First-principles data

compound & symmetry & expt. & functional & result \\
\hline
Al2GaInSc2N6 & C2 & - & PBEsol & density ρ 5.567 g/cc; average nearest-neighbor distance 2.089 Å; a-axis lattice constant 5.346 Å; unit-cell edge length b 9.169 Å; cell length c 5.343 Å; angle between the a and c axes of the conventional cell 110.0 ° \\
HfZrTi2S8 & P1 & - & PBE & density ρ 4.570 g/cc; average nearest-neighbor distance 2.454 Å; a-axis lattice constant 5.988 Å; unit-cell edge length b 6.029 Å; cell length c 6.261 Å; mean separation ⟨d⟩ between hafnium and its 7 closest neighbors 2.599 Å \\
antiperovskite Ca3NP & Pnma & a = 6.709, b = 9.452, c = 6.658 Å (powder X-ray diffraction, on the paper's own axes) & PBEsol & density ρ 2.697 g/cc; average nearest-neighbor distance 2.486 Å; a-axis lattice constant 6.655 Å; unit-cell edge length b 9.329 Å; cell length c 6.554 Å; mean separation ⟨d⟩ between phosphorus and its 12 closest neighbors 3.308 Å \\
Li3NaCl4 & Pm-3m & - & PBE & density ρ 2.037 g/cc; average nearest-neighbor distance 2.664 Å; a-axis lattice constant 5.329 Å; mean separation ⟨d⟩ between sodium and its 6 closest neighbors 2.664 Å; mean separation ⟨d⟩ between lithium and its 6 closest neighbors 2.664 Å \\
Bi4Sb4S6Te5Se & Pm & - & PBE+D3(BJ) & density ρ 6.627 g/cc; average nearest-neighbor distance 2.826 Å; a-axis lattice constant 7.133 Å; unit-cell edge length b 4.117 Å; cell length c 19.20 Å; angle between the a and c axes of the conventional cell 97.18 ° \\
Al6AsP2Sb3 & Pmm2 & - & PBEsol & density ρ 3.678 g/cc; average nearest-neighbor distance 2.481 Å; a-axis lattice constant 4.136 Å; unit-cell edge length b 12.49 Å; cell length c 5.802 Å; mean separation ⟨d⟩ between arsenic and its 4 closest neighbors 2.486 Å \\
GaSbSTe2 & Imm2 & - & PBEsol & density ρ 6.231 g/cc; average nearest-neighbor distance 2.821 Å; a-axis lattice constant 4.072 Å; unit-cell edge length b 5.928 Å; cell length c 21.14 Å; mean separation ⟨d⟩ between sulfur and its 6 closest neighbors 2.949 Å \\
GaAl3In4Sb8 & I-4m2 & - & PBEsol & density ρ 5.178 g/cc; average nearest-neighbor distance 2.711 Å; a-axis lattice constant 8.951 Å; cell length c 12.68 Å; mean separation ⟨d⟩ between aluminum and its 4 closest neighbors 2.686 Å; mean separation ⟨d⟩ between gallium and its 4 closest neighbors 2.677 Å \\